Calculated properties

According to r²SCAN, a Hg dopant on an Au site (HgAu) in FrAuSe (Cmcm) (x_Hg = 12.5%) has a computed widest band gap in the vicinity of the Fermi level of 0.621 eV and a computed electronic gap between occupied and empty levels of 0.598 eV.
Measurements on Ru2Ge3 (P-4c2) find a band gap of 0.34 eV (high-temperature, thermal gap). According to r²SCAN, Ru2Ge3 (P-4c2) has a computed widest band gap in the vicinity of the Fermi level of 0.461 eV and a computed electronic gap between occupied and empty levels of 0.461 eV.
At the HSE06+D3(BJ) level, BiSb₅Se₂Te₇ (P3m1) shows a computed widest band gap in the vicinity of the Fermi level of 0.498 eV and a computed electronic gap between occupied and empty levels of 0.498 eV.
As measured, KLaS2 (R-3m) has a band gap of 3.82 eV (doped, band edge in photoluminescence excitation). At the r²SCAN level, a Bi dopant on a La site (BiLa) in potassium lanthanum sulfide (R-3m) (1 of 7 replaced) shows a computed widest band gap in the vicinity of the Fermi level of 3.053 eV and a computed electronic gap between occupied and empty levels of 3.053 eV.
According to r²SCAN, a sheet of Mo2Se3Te has a computed widest band gap in the vicinity of the Fermi level of 1.404 eV and a computed electronic gap between occupied and empty levels of 1.404 eV.
At the HISS level, a Lu dopant on a Sr site (LuSr) in strontium tungstate (C2/c) (1 of 4 replaced) shows a computed widest band gap in the vicinity of the Fermi level of 4.014 eV, a computed electronic gap between occupied and empty levels of 1.825 eV and a total magnetic moment per cell of 1 μ_B.
According to HSE, a S dopant on a P site (SP) in B₄PAs₂Sb (Pmm2) (1 of 8 replaced) has a computed widest band gap in the vicinity of the Fermi level of 0.915 eV and a computed electronic gap between occupied and empty levels of 0.000 eV.
At the HSE level, Ge₅Si₇ (Pm) shows a computed widest band gap in the vicinity of the Fermi level of 0.909 eV and a computed electronic gap between occupied and empty levels of 0.909 eV.
Measurements on undoped C (phase not stated) find a band gap of 5.5 eV (293 K, insulating carbon). According to HISS, Cl substituting for C in rhombohedral graphite (C) (R-3m) (1 in 50) has a computed widest band gap in the vicinity of the Fermi level of 0.375 eV, a computed electronic gap between occupied and empty levels of 0.000 eV and a maximum local spin moment of 0.049 μ_B.
According to LAK, a neutral Sn antisite on the Se site (SnSe) (next to 6 Pb) in Pb₃SnSe₂Te₂ (R3m) (32-site supercell) has a computed widest band gap in the vicinity of the Fermi level of 0.426 eV and a computed electronic gap between occupied and empty levels of 0.000 eV.
According to HSE, Mg₃MoO₆ (R3) has a computed widest band gap in the vicinity of the Fermi level of 3.850 eV and a computed electronic gap between occupied and empty levels of 3.850 eV.
At the mTASK level, Sr₃AlO₄F (I4/mcm) shows a computed widest band gap in the vicinity of the Fermi level of 7.112 eV and a computed electronic gap between occupied and empty levels of 7.112 eV.
According to r2SCANh, Ge₂VF₈ (C2/m) has a computed widest band gap in the vicinity of the Fermi level of 2.501 eV, a computed electronic gap between occupied and empty levels of 2.501 eV and a maximum local spin moment of 0.840 μ_B.
At the HSE12 level, SnGe3SeTe3 (Pm) shows a computed widest band gap in the vicinity of the Fermi level of 0.704 eV and a computed electronic gap between occupied and empty levels of 0.704 eV.
At the HSE level, a Sc dopant on a Hf site (ScHf) (site 2 of 2) in Hf₃ZrO₈ (I-42m) (1 of 12 replaced) shows a computed widest band gap in the vicinity of the Fermi level of 6.060 eV and a computed electronic gap between occupied and empty levels of 0.000 eV.
At the DD-r2SCANH level, CsCuSe4 (P212121) shows a computed widest band gap in the vicinity of the Fermi level of 1.495 eV and a computed electronic gap between occupied and empty levels of 1.495 eV.
At the sX-LDA level, neutral Ar at an interstitial site (Arᵢ) in Nb₆Mn₃O₁₁ (P-3m1) (40-site supercell) (remark: not the ground state) shows a computed widest band gap in the vicinity of the Fermi level of 0.887 eV, a computed electronic gap between occupied and empty levels of 0.887 eV, a total magnetic moment per cell of 30 μ_B and a maximum local spin moment of 4.697 μ_B.
According to SOGGA11, CuAlSTe (I212121) has a computed widest band gap in the vicinity of the Fermi level of 0.584 eV and a computed electronic gap between occupied and empty levels of 0.584 eV.
At the DD-RSH-CAM+SOC level, an As dopant on a Cu site (AsCu) in wurtz-stannite Cu₂HgSiS₄ (1 of 8 replaced) shows a computed widest band gap in the vicinity of the Fermi level of 1.703 eV and a computed electronic gap between occupied and empty levels of 1.703 eV.
At the HSE level, Rb2AgAsS4 (P-1) shows a computed widest band gap in the vicinity of the Fermi level of 2.710 eV and a computed electronic gap between occupied and empty levels of 2.710 eV.
According to mBEEF, K₁₈Ba₁₈Sb₁₇Te (R3m) has a computed widest band gap in the vicinity of the Fermi level of 1.165 eV and a computed electronic gap between occupied and empty levels of 0.000 eV.
According to HISS, neutral interstitial O (Oᵢ) in La₂ScFeO₆ (P-1) (30-site supercell) (remark: not the ground state; doubtful) has a computed widest band gap in the vicinity of the Fermi level of 4.368 eV.
According to HSE, a neutral vacancy on the F sublattice (VF) in TlNiGaF₆ (P312) (27-site supercell) has a computed widest band gap in the vicinity of the Fermi level of 2.175 eV, a computed electronic gap between occupied and empty levels of 2.175 eV, a total magnetic moment per cell of 5 μ_B and a maximum local spin moment of 1.803 μ_B.
According to HSE, Mg₂Cd₂S₃Se (Cmmm) has a computed widest band gap in the vicinity of the Fermi level of 0.960 eV and a computed electronic gap between occupied and empty levels of 0.960 eV.
At the mTASK level, a Br dopant on a S site (BrS) (site 1 of 8) in HfZr₂SnS₈ (P3m1) (1 of 24 replaced) (remark: doubtful: the moment doesn't fit the electron count, so bands are partly filled on this k-mesh) shows a computed widest band gap in the vicinity of the Fermi level of 1.500 eV and a computed electronic gap between occupied and empty levels of 0.000 eV.
According to LDA, K2P2O5F2 (C2/c) has a computed widest band gap in the vicinity of the Fermi level of 4.915 eV and a computed electronic gap between occupied and empty levels of 4.915 eV.
At the r²SCAN level, a neutral vacancy on the Cd sublattice (VCd) (site 2 of 4) in Cd₂ZnSSe₂ (P3m1) (36-site supercell) shows a computed widest band gap in the vicinity of the Fermi level of 1.292 eV and a computed electronic gap between occupied and empty levels of 0.000 eV.
According to DD-r2SCANH, a neutral F vacancy (site 1 of 3) in InCrGaF6 (C2) (27-atom cell) has a computed widest band gap in the vicinity of the Fermi level of 4.649 eV, a computed electronic gap between occupied and empty levels of 4.649 eV, a total magnetic moment per cell of 11 μ_B and a maximum local spin moment of 3.394 μ_B.
According to GGA-PBEsol, a Cs dopant on a Rb site (CsRb) in RbLiTe (P4/nmm) (1 of 16 replaced) has a computed widest band gap in the vicinity of the Fermi level of 2.285 eV and a computed electronic gap between occupied and empty levels of 2.285 eV.
At the HSE level, Na₂NiVF₇ (Imma) (remark: not the ground state; doubtful) shows a computed widest band gap in the vicinity of the Fermi level of 3.459 eV.
At the r²SCAN level, a Sb dopant on a Ti site (SbTi) in Ti₂GeO₆ (P4₂/mnm) (1 of 8 replaced) shows a computed widest band gap in the vicinity of the Fermi level of 1.890 eV and a computed electronic gap between occupied and empty levels of 0.000 eV.
At the SCAN level, Ga₄Al₂P₃As₃ (Pm) shows a computed widest band gap in the vicinity of the Fermi level of 1.502 eV and a computed electronic gap between occupied and empty levels of 1.502 eV.